First-principles data

* orthorhombic IrAl₂ (Immm, orthorhombic): r²SCAN unit-cell parameter a 2.915 angstrom, unit-cell parameter b 3.603 angstrom, lattice parameter c 8.006 angstrom, density ρ 9.723 g/cm^3, mean distance to the closest neighbouring atom 2.612 angstrom
* tetragonal CoNi₃Ga₄Ge₄ (I-42m, tetragonal), -2.4% uniaxial strain along [110]: r²SCAN unit-cell parameter a 5.578 angstrom, lattice parameter c 10.94 angstrom, density ρ 7.850 g/cm^3, mean distance to the closest neighbouring atom 2.442 angstrom, d_min(Ni–first shell) 2.429 angstrom, distance from nickel to the furthest atom in its first coordination sphere 2.789 angstrom
* cubic Ge₃P₄ (P-43m, cubic): r²SCAN unit-cell parameter a 5.225 angstrom, density ρ 3.979 g/cm^3, mean distance to the closest neighbouring atom 2.356 angstrom
* monoclinic CuBi₂MnO₆ (C2/m, monoclinic): r²SCAN (remark: not the ground state) unit-cell parameter a 9.896 angstrom, unit-cell parameter b 5.284 angstrom, density ρ 8.666 g/cm^3, mean distance to the closest neighbouring atom 1.981 angstrom, conventional-cell β 114.3 °
* orthorhombic BaGa₂Se₄ (Cccm, orthorhombic): r²SCAN unit-cell parameter a 6.300 angstrom, unit-cell parameter b 11.40 angstrom, lattice parameter c 11.46 angstrom, density ρ 4.780 g/cm^3, mean distance to the closest neighbouring atom 2.551 angstrom, average distance from Ga to its 4 nearest neighbors 2.425 angstrom [experimental value: density 4.78 g/cm³ (SrAl2Se4 type, directly measured density)]
* Ca2V2O7 (P-1): r²SCAN unit-cell parameter a 6.662 angstrom, unit-cell parameter b 6.942 angstrom, lattice parameter c 7.023 angstrom, density ρ 3.378 g/cm^3, mean distance to the closest neighbouring atom 1.819 angstrom, d_min(O–first shell) 1.654 angstrom [experimental value: a = 6.667, b = 6.92, c = 7.016 Å (X-ray diffraction, on the paper's own axes)]
* hexagonal ZrNbMoN₃ (P6₃22, hexagonal): r²SCAN unit-cell parameter a 5.124 angstrom, lattice parameter c 5.812 angstrom, density ρ 8.096 g/cm^3, mean distance to the closest neighbouring atom 2.231 angstrom
* rhombohedral Zr₃S₂Se₄ (R3, rhombohedral), -1% uniaxial strain along [0001]: r2SCAN+D3(BJ) unit-cell parameter a 6.492 angstrom, lattice parameter c 18.07 angstrom, density ρ 4.937 g/cm^3, mean distance to the closest neighbouring atom 2.616 angstrom, d_min(Se–first shell) 2.685 angstrom, distance from selenium to the furthest atom in its first coordination sphere 2.695 angstrom
* orthorhombic Sc₂ZrPd₂Pt (Immm, orthorhombic): r²SCAN unit-cell parameter a 3.406 angstrom, unit-cell parameter b 4.395 angstrom, lattice parameter c 15.02 angstrom, density ρ 8.703 g/cm^3, mean distance to the closest neighbouring atom 2.743 angstrom, average distance from Pt to its 9 nearest neighbors 2.945 angstrom
* tetragonal SrCuSF (P4/nmm, tetragonal): r²SCAN unit-cell parameter a 3.935 angstrom, lattice parameter c 8.662 angstrom, density ρ 5.008 g/cm^3, mean distance to the closest neighbouring atom 2.431 angstrom [experimental value: a = 3.956, c = 8.659 Å (diffraction)]
* rhombohedral Ga₂NAs (R3m, rhombohedral), at 12 GPa: r²SCAN unit-cell parameter a 3.465 angstrom, lattice parameter c 17.52 angstrom, density ρ 6.245 g/cm^3, mean distance to the closest neighbouring atom 2.038 angstrom, d_min(As–first shell) 2.274 angstrom, distance from arsenic to the furthest atom in its first coordination sphere 2.360 angstrom
* WMoCSi (Pmm2): r²SCAN unit-cell parameter a 2.928 angstrom, unit-cell parameter b 3.059 angstrom, lattice parameter c 5.748 angstrom, density ρ 10.32 g/cm^3, mean distance to the closest neighbouring atom 2.285 angstrom